DFT results

HSE06 gives Ba₂ZrPbO₆ in No. 225 (-0.5% uniaxial strain parallel to [111]) a calculated band gap of 3.87 eV.
PET-MAD-S 1.6 (machine-learned potential) gives PbSi₃CGe₃ in No. 25 ((100) in-plane biaxial strain of +3.6%) a lowest optical phonon at the zone centre (negative if imaginary) of 79.34 cm⁻¹.
PBEsol predicts that BaGaAlS4 in P4/nbm has a volume of 24.9 Å³ per atom.
SevenNet-l3i5 (machine-learned potential) predicts that CaTl2Cl4 in C2/m (remark: without LO-TO splitting) has a highest zone-center phonon of 216 cm⁻¹.
r²SCAN+SOC predicts that Rb3AuC4N4 in R3c has a volume of 22.2 Å³ per atom.
r²SCAN+rVV10 gives ordered InP₀.₅As₀.₂₅Sb₀.₂₅ in No. 121 a hole mass (harmonic mean over directions) of 0.080 m_e.
HSE06 gives AuCuIn4 in P4/mmm (+1% biaxial strain in the (110) plane, other dimensions held) (remark: without LO-TO splitting) a highest zone-center phonon of 154 cm⁻¹.
LDA gives TiFe2Pb in Fm-3m a lowest optical phonon at the zone centre (negative if imaginary) of 205.6 cm⁻¹.
LDA gives Cs₂KAl₃Bi₃H₃ in No. 146 a hole mass (harmonic mean over directions) of 0.129 m_e, a shear modulus (Hill average) of 17.66 GPa, a Young's modulus (Hill average) of 43.87 GPa, a highest zone-centre vibration of the computed cell of 1656 cm⁻¹, an energy of mixing from CsAlBiH and KAlBiH in the P3m1 structure of 1.729 meV/atom and a Poisson's ratio (Hill average) of 0.242.
In the lab, unstrained NbS2 (3-layer polytype, R3m) shows a highest zone-centre phonon of 450 cm⁻¹ (Raman spectroscopy). optB88-vdW gives 3R-NbS2 in R3m (-0.5% biaxial strain in the (0001) plane) (remark: without LO-TO splitting) a highest zone-center phonon of 377 cm⁻¹.
r2SCAN gives In₃P₂As in No. 164 (-1% uniaxial strain parallel to [0001]) a resistivity from phonons at 300 K (in the basal plane) of 43.54 μΩ cm, a resistivity from phonons at 300 K (along c) of 42.40 μΩ cm, an electron-phonon coupling constant λ of 1.072 and an electrons' mean free path at 300 K of 2.912 nm.
r²SCAN+SOC gives Ti₄C₃ in No. 65 a volume of 11.5 Å³ per atom.
r2SCAN gives Pb₂AlTaO₆ in No. 225 a volume of 12.1 Å³ per atom.
LDA gives ordered CsSn₀.₅Ge₀.₅FBr₂ in No. 6 a volume of 27.6 Å³ per atom.
PBEsol+DMFT predicts that TiHf₂ in No. 65 has a largest lasting moment of a d shell in the paramagnet of 0.391 μB and a largest instantaneous moment of a d shell of 1.686 μB.
In the lab, MgTe (P63mc) shows a formation enthalpy of -209.2 kJ/mol (wurtzite, 298 K). HSE06 predicts that wurtzite MgTe (remark: doubtful: it includes the strain energy of another functional's geometry) has a formation energy of -1.04 eV per atom.
SCAN+rVV10 gives IrAg2In3 in P2/m a calculated band gap of 0.00 eV.
AM05 gives Sn₃Ge₈C in No. 156 a formation energy of 0.35 eV per atom.
r2SCAN predicts that CdMg2S2Se in R3m (at 8 GPa) has a volume of 22.0 Å³ per atom.
HISS+SOC gives LaAuOS in No. 67 a calculated band gap of 1.65 eV.
HSE06 predicts that Ta₂NiAl₃ in No. 166 has a calculated band gap of 0.00 eV.
r²SCAN+rVV10 predicts that Ta2WPtSe8 in P3m1 has a density of 8.735 g/cm³, a mean distance to the nearest neighbour of 2.563 Å, a lattice constant a of 3.426 Å, a lattice constant c of 25.67 Å and a mean distance from the Pt site to its 6 nearest neighbours of 2.530 Å.
PET-OMat-S (machine-learned potential) predicts that Rb₂WOCl₅ in No. 107 (+1.5% strain along the [001] axis, no transverse cell relaxation) has a lowest optical phonon at the zone centre (negative if imaginary) of -33.47 cm⁻¹.
HSE06 gives AgIn in P63/mmc a calculated band gap of 0.00 eV.
PBEsol gives Ga₂AlN₂P in No. 156 ((11-20) in-plane biaxial strain of -2%) (remark: doubtful) an electron-phonon coupling constant λ of 0.244 and an electrons' mean free path at 300 K of 15.79 nm.
PBEsol gives Na₂PbGeTe₃Se in No. 8 (remark: doubtful) a static dielectric constant of 29.3.
PET-OMAD-S (machine-learned potential) predicts that NbMoCN in No. 160 (under 5 GPa) has a volume of 10.3 Å³ per atom.
PBEsol predicts that PdNi₂AgSn₂ in No. 65 has a volume of 17.5 Å³ per atom.
PBEsol gives Ti3Ru in P4/mmm a resistivity times mean free path, ρλ (in the basal plane) of 6.967 10⁻¹⁶ Ω m² and a resistivity times mean free path, ρλ (along c) of 11.29 10⁻¹⁶ Ω m².
MACE-MPA-0 (machine-learned potential) gives W₂RhNi in No. 25 a formation energy of -0.05 eV per atom.
PBEsol predicts that Ca₂BiSbO₆ in No. 148 has an electron effective mass of 0.61 electron masses.
r2SCAN gives Ti2Ta3 in C2/m a volume of 17.7 Å³ per atom.